Computed values

Calculations on AgAlO2 (P63/mmc) with PET-OMAD-S (machine-learned potential) (remark: without LO-TO splitting) yield a top optical phonon of 761 cm-1. When AgAlO2 (3-layer polytype, R-3m) is measured, the highest zone-centre phonon is 711 cm⁻¹ (powder, Raman).
Calculations on cubic I1 Li1 (Fm-3m) with MACE-MPA-0 (machine-learned potential) (remark: without LO-TO splitting) yield a top optical phonon of 88 cm-1. Experimentally, I1 Li1 (Fm-3m) has a highest zone-centre phonon of 144 cm⁻¹ (film, far-infrared transmission).
With PBEsol, we obtain for trigonal Al2 As1 Ga1 P2 (P3m1) (remark: without LO-TO splitting) a top optical phonon of 425 cm-1.
With PBEsol, we obtain for hexagonal close-packed Zn (remark: without LO-TO splitting) a top optical phonon of 170 cm-1. Measurements on it find a highest zone-centre phonon of 4.57 THz, or 152 cm⁻¹ (hcp, 80 K, Γ3+ mode).